Calculated properties

Task: estimate the SevenNet-l3i5 (machine-learned potential) result for the barium tin zirconium oxide Ba₂SnZrO₆ (P4/mmm, No. 123).
Answer: modulus of rigidity (Hill average) 88.75 GPa, E_VRH 221.7 GPa, C11 267.1 GPa, C12 98.63 GPa, C13 81.33 GPa and C33 268.1 GPa

Q: What does r²SCAN+rVV10 give for CaMn₂PAs (P3m1, No. 156)?
A: The magnetic moment is 0.00 μB per atom.

Q: What does DFT-LDA give for the titanium vanadium oxide TiVO₄ (Cmmm, No. 65) (-2.4% equibiaxial strain in (100))?
A: The magnetic moment is 0.15 μB per atom.

Q: What does GGA-PBE give for ordered Cr₂CoP₂.₇₅As₀.₂₅ (Pm, No. 6)?
A: The magnetic moment is 0.26 μB per atom.

Task: estimate the HSE result for GeSiO4 (Cmmm) (+1.12% shear strain between [001] and [100]).
Answer: theoretical direct band gap 5.122 eV

Task: estimate the GGA-PBE result for the manganese aluminum antimonide Mn₂AlSb (P2₁, No. 4) (ε_[001] = +1%, uniaxial).
Answer: D(E) averaged from about 0.2 eV below to about 0.2 eV above E_F 0.520 states/eV per atom, spin polarisation in the vicinity of the Fermi level -41.32 %, highest spin magnetic moment among all atomic sites 2.407 Bohr magnetons, ΔE vs. the undeformed cell 0.670 meV atom⁻¹ and stress along the uniaxial loading direction (positive for tension) 1.426 GPa

Task: estimate the GGA-PBEsol result for InGaAl2O6 (R3) (+2.4% uniaxial strain along [0001], other dimensions held).
Answer: avg. NN distance r_NN 1.922 angstrom, shortest In nearest-neighbour distance 2.085 angstrom and longest In bond length in the first coordination shell 2.290 angstrom

Task: estimate the GGA-PBEsol result for α-zirconium (P6₃/mmc, No. 194).
Answer: lowest optical phonon frequency at Γ (imaginary shown as negative) 66.33 1/cm

Task: estimate the r²SCAN result for ordered Sr₀.₅Ca₀.₅Hf₀.₅Ti₀.₅O₃ (F4̄3m, No. 216).
Answer: E_f -3.55 eV/atom

Q: What does GFN1-xTB (tight binding) give for B8 aluminum monophosphide?
A: The modulus of rigidity (Hill average) is 22.28 GPa, the E_VRH is 61.46 GPa, the total energy per atom referenced to the wurtzite (B4) structure is 203.0 meV atom⁻¹, the ν_VRH is 0.379, the longitudinal sound speed in the polycrystalline material is 6.463 km/s and the shear sound speed (polycrystalline) is 2.850 km/s.

Q: What does GGA-PBEsol give for Ca₄As₂S (P3m1, No. 156) (remark: doubtful)?
A: The D(E) averaged from about 0.2 eV below to about 0.2 eV above E_F is 0.544 states/eV per atom.

Experiment gives Au (Fm-3m) a volume of 16.88 Å³/atom (293 K, diffraction).
Task: estimate the WC result for gold.
Answer: V/N 17.1 Å^3/atom

Q: What does GGA-PBEsol give for ordered PbS₀.₂₅Se₀.₅Te₀.₂₅ (Pm, No. 6) (remark: doubtful: it includes the strain energy of another functional's geometry)?
A: The E_f is -0.45 eV/atom.

Q: What does r²SCAN give for ordered AlAs₀.₅Sb₀.₅ (P3m1, No. 156) (-3% equibiaxial strain in (0001))?
A: The a-axis length is 4.053 angstrom, the cell length c is 20.98 angstrom, the ρ is 4.183 g/cc, the avg. NN distance r_NN is 2.502 angstrom, the shortest Sb nearest-neighbour distance is 2.572 angstrom and the longest Sb bond length in the first coordination shell is 2.661 angstrom.

Task: estimate the GGA-PBEsol result for Zr2Mo5CrN8 (P2/m) (+3.6% biaxial strain in the (001) plane, other dimensions held).
Answer: avg. NN distance r_NN 2.178 angstrom, shortest Zr nearest-neighbour distance 2.273 angstrom and longest Zr bond length in the first coordination shell 2.310 angstrom

Q: What does SevenNet-0+D3(BJ) (machine-learned potential) give for ordered Hf₀.₅Zr₀.₅Se₂ (I4̄m2, No. 119)?
A: The V/N is 25.2 Å^3/atom.

Q: What does WC give for Ni2Ag3Al3 (P4mm) (on the lattice of Ni2Cu3Al3)?
A: The D(E) averaged from about 0.2 eV below to about 0.2 eV above E_F is 0.307 states/eV per atom.

Q: What does GGA-PBE give for K2TaSbO6 (R-3) (on the lattice of Ag2TaSbO6)?
A: The static k value is 17.2.

When unstrained SiO2 (phase not stated) is measured, the band gap is 9.0 eV (indirect).
Q: What does HSE06@PBE give for α-cristobalite silicon(IV) oxide (ε_[110] = +2%, uniaxial)?
A: The theoretical E_g is 7.27 eV.

Task: estimate the DFT-LDA result for ordered PbZr₀.₅Ti₀.₅O₃ (P4mm, No. 99).
Answer: directionally averaged hole effective mass (harmonic mean) 0.528 m_e

Task: estimate the r²SCAN result for the Cr-Fe-Al compound CrFe₂Al (Fm3̄m, No. 225).
Answer: D(E) averaged from about 0.2 eV below to about 0.2 eV above E_F 1.175 states/eV per atom, average electron speed at the Fermi level 2.331 10⁵ m/s, spin polarisation in the vicinity of the Fermi level -16.79 % and highest spin magnetic moment among all atomic sites 2.485 Bohr magnetons

Q: What does GGA-PBEsol give for tungsten mononitride (P6₃mc, No. 186) (+4.5% equibiaxial strain in (0001), other strain components zero)?
A: The avg. NN distance r_NN is 2.022 angstrom, the shortest N nearest-neighbour distance is 2.022 angstrom and the longest N bond length in the first coordination shell is 2.106 angstrom.

Q: What does r²SCAN give for the iron rhodium nitride Fe₃RhN (Pm3̄m, No. 221) (-1.6% equibiaxial strain in (111)) (remark: doubtful)?
A: The ΔE vs. the undeformed cell is -1.848 meV atom⁻¹ and the mean in-plane normal stress in the tension-positive convention is -1.230 GPa.

Task: estimate the DFT-LDA result for MgHgS2 (R3m) (remark: doubtful: the gap is so narrow that the bands may be crossed or inverted).
Answer: theoretical direct band gap 0.467 eV